Simulation summary

compound  symmetry  case  functional  theoretical lowest direct band-gap energy E$_{dir}$ [eV]  expt.
ZnP$_2$O$_6$  Cc  +2% biaxial strain in the (001) plane, other dimensions held  GGA-PBEsol  4.742  -
K$_2$AgBi  Cmcm  +0.75% uniaxial strain along [100]  HSE06@PBE  1.453  -
BiTeF  P6$_3$mc  -  r²SCAN  1.625  -
wurtzite SiGe  -  -1.2% uniaxial strain along [0001]  GGA-PBEsol  0.188  -
hexagonal Na3Sb  P63/mmc  -  HSE03  0.907  band gap = 1.1 eV (hexagonal, Na3As type, n-type)
ScTeCl  -  two-dimensional (2D) nanosheet  HSE  3.110  -
4H-ZnS  P6$_3$mc  started as P63mc (form 2)  r²SCAN  2.550  band gap = 3.85 eV (4H)
LaYO$_3$  Cm  +1% biaxial strain in the (001) plane  LDA  3.571  -
wurtzite ZnSe  -  +2% biaxial strain in the (0001) plane, other dimensions held  optB88-vdW  1.023  unstrained ZnSe (wurtzite, P63mc): band gap = 2.83 eV (300 K, direct)
PtO$_2$  -  two-dimensional (2D) nanosheet  HSE06@PBE  3.676  -
MgFBr  P6$_3$/mmc  +1.2% uniaxial strain along [1-100]  WC  3.909  -
ZrO$_2$  P4$_2$/nmc  -  GW (G0W0@PBE)  5.634  ZrO2 (tetragonal, P42/nmc): smallest direct gap = 5.87 eV (film, nanostructure, 5 nm layers in Al2O3 nanolaminate, Al2O3 absorption subtracted, optical transmission and reflection)
1T-HfSe$_2$  -  -0.8% uniaxial strain along [11-20]  GW (G0W0@PBE)  1.968  unstrained HfSe2 (1T, P-3m1): smallest direct gap = 2.02 eV (reflectivity)
SnF$_4$  I4/mmm  -  GW (G0W0@PBE)  6.555  -
HgZn$_5$S$_6$  P3m1  -  PBE+D3  0.929  -
rhombohedral KNbO$_3$  -  -  HSE06@PBE  4.827  -
GaN  -  -  PBE0  3.534  band gap = 3.4 eV (hexagonal)
K$_3$TaNb$_2$O$_9$  Cm  +3% biaxial strain in the (001) plane, other dimensions held  GGA-PBEsol  2.664  -
PbSbAsO$_6$  P312  +2.4% biaxial strain in the (0001) plane  HSE  3.215  -
Al4Se3S  P3m1  on the lattice of Ga4Se3S  B3LYP  3.148  -
TiSiO$_4$  P2  -  r²SCAN  4.461  -
cubic SrTiO$_3$  -  +1.5% biaxial strain in the (001) plane  GW (G0W0@PBE)  3.457  unstrained SrTiO3 (cubic perovskite, Pm-3m): smallest direct gap = 3.75 eV
Al$_2$PAs  R3m  +3% biaxial strain in the (0001) plane  HSE06@PBE  2.383  -
SnSiGe$_2$  I$\bar{4}$2d  +2% uniaxial strain along [001], other dimensions held  B3PW91  0.888  -
Zn$_4$SnSiO$_8$  F$\bar{4}$3m  +3.6% shear strain between [110] and [001]  LDA  1.397  -
Sn$_2$Ge$_2$SeTe$_3$  Pm  -  HSE06@PBE  0.742  -
La2O3  Pbcn  -  GGA-PBE  4.005  La2O3 (C-form, Ia-3): optical gap = 5.6 eV (film, onset of strong absorption, UV absorption edge)
AgCu$_5$I$_6$  Pm  +1.5% uniaxial strain along [010], other dimensions held  GFN1-xTB (tight binding)  2.605  -
Ga$_2$S$_3$  Cc  on the lattice of Ga2Se3  HSE06@PBE  2.404  unstrained Ga2S3 (monoclinic, Cc): band gap = 3.05 eV (single crystal, 300 K, thermoreflectance)
InAl$_2$As$_3$  P3m1  -  AM05  0.780  -
MoSeTe  P-6m2  +1.2% biaxial strain in the (0001) plane  GLLB-SC  0.589  -
VCoSi  F-43m  +2% biaxial strain in the (001) plane  LDA  0.790  -